{"formula": "Ne", "sg": "Im-3m", "case": "+1% biaxial strain in the (001) plane", "xc": "HSE06+D3", "remark": "doubtful: two programs disagree under rVV10", "volume [Å³ per atom]": 18.1}
{"formula": "Be3CdS4", "sg": "P-43m", "xc": "DD-r2SCANH", "computed VBM–CBM gap [eV]": 4.65}
{"formula": "HfCr4Zn3", "sg": "P4/mmm, no. 123", "xc": "PBEsol", "remark": "not the ground state", "volume [Å³ per atom]": 14.5}
{"formula": "RbKNaSb", "sg": "P6_3mc, no. 186", "xc": "PBEsol", "volume [Å³ per atom]": 38.6}
{"formula": "LaGa2", "sg": "P6/mmm, no. 191", "case": "in the CaGa2 lattice", "xc": "PBEsol+SOC", "average DOS within approximately ±0.2 eV of the Fermi level [states/eV per atom]": 0.716, "average electron speed at the Fermi level [10⁵ m/s]": 4.031}
{"formula": "Mn4FeNi3", "sg": "Pmmm, no. 47", "case": "uniaxial strain ∥ [010]: +1%", "xc": "SevenNet-0 (machine-learned potential)", "volume [Å³ per atom]": 12.2}
{"formula": "magnesium chloride", "case": "sheet, in-plane strain: -0.5%, biaxial", "xc": "PBEsol", "harmonic average of the effective mass of holes over crystal directions [m₀]": 0.903, "total energy per atom referenced to zero strain [meV atom⁻¹]": 0.322, "average in-plane stress σ2D (+ tensile, − compressive) [N/m]": -0.257}
{"formula": "ScVIr6", "sg": "P4/mmm, no. 123", "case": "shear strain of +0.75% between the [100] and [001] directions", "xc": "r2SCAN", "average DOS within approximately ±0.2 eV of the Fermi level [states/eV per atom]": 0.727, "total energy per atom referenced to zero strain [meV atom⁻¹]": 0.603, "τ [GPa]": 1.758}
{"formula": "Np2Se5", "sg": "P4_2/nmc, no. 137", "xc": "HSE06", "computed VBM–CBM gap [eV]": 0.00}
{"formula": "monoclinic Cu2SiS3", "sg": "Cc, no. 9", "measured": "band gap = 2.56 eV (powder)", "xc": "r2SCAN+D3(BJ)-ATM", "computed VBM–CBM gap [eV]": 1.69}
{"formula": "Cd2Sn2HgTe5", "sg": "P-1, no. 2", "case": "ordering with P-1 symmetry, 56% of pairs unlike", "xc": "vdW-DF2", "average DOS within approximately ±0.4 eV of the Fermi level [states/eV per atom]": 0.281}
{"formula": "TiMoReTe6", "sg": "P3m1", "xc": "rVV10", "remark": "doubtful", "average DOS within approximately ±0.2 eV of the Fermi level [states/eV per atom]": 0.496}
{"formula": "Ti3C2O", "sg": "C2/m, no. 12", "xc": "HSE12s", "volume [Å³ per atom]": 9.8}
{"formula": "NaLa2TlSe3S", "sg": "C2/m, no. 12", "case": "ordering with C2/m symmetry, 42% of pairs unlike", "xc": "PET-MAD-S 1.6 (machine-learned potential)", "volume [Å³ per atom]": 30.1}
{"formula": "Nb3Si5C8", "sg": "P3m1, no. 156", "case": "external pressure of 4 GPa", "xc": "r2SCAN", "volume change [%]": -1.861}
{"formula": "RbFeSe2", "sg": "C2/c, no. 15", "xc": "r2SCAN", "remark": "doubtful: it includes the strain energy of another functional's geometry", "enthalpy of formation [eV/atom]": -0.93}